Task: estimate the AM05 result for orthorhombic TiNiSi (space group Pnma) (+1.5% biaxial strain in the (001) plane).
Answer: average volume per atom 13.1 Å³/atom
Experiment gives unstrained TiNiSi (Pnma) a volume of 13.19 Å³/atom (diffraction).

Task: estimate the PBE+D3(BJ) result for zinc bismuth titanium oxide (ZnBi2TiO6) (space group P4mm, tetragonal).
Answer: average volume per atom 13.6 Å³/atom

Task: estimate the EAM (force field) result for Ag2Al3 (space group P-3m1) (-3% uniaxial strain along [0001]).
Answer: average volume per atom 19.2 Å³/atom

Q: What does LDA give for Ga4Se3S (space group P3m1)?
A: The average volume per atom is 22.8 Å³/atom.

Task: estimate the GGA-PBEsol result for gallium aluminum nitride (Ga2AlN3) (space group Imm2, orthorhombic) (uniaxially strained by +1% along [010]).
Answer: average volume per atom 11.1 Å³/atom

Task: estimate the MACE-MPA-0 (machine-learned potential) result for the Ti-Fe-Sn compound Ti5FeSn2 (space group Amm2, orthorhombic) (under 15 GPa).
Answer: average volume per atom 15.6 Å³/atom

Q: What does PET-OMat-S (machine-learned potential) give for sodium oxide (space group Pn-3m, cubic) (under 2 GPa)?
A: The average volume per atom is 20.3 Å³/atom.
When Na2O (Fm-3m) at ambient pressure is measured, the volume is 14.25 Å³/atom (diffraction).

Task: estimate the PET-OMAD-S (machine-learned potential) result for lithium oxide (space group Pn-3m, cubic).
Answer: average volume per atom 11.8 Å³/atom
In experiments on Li2O (Fm-3m), the volume is 8.22 Å³/atom (diffraction).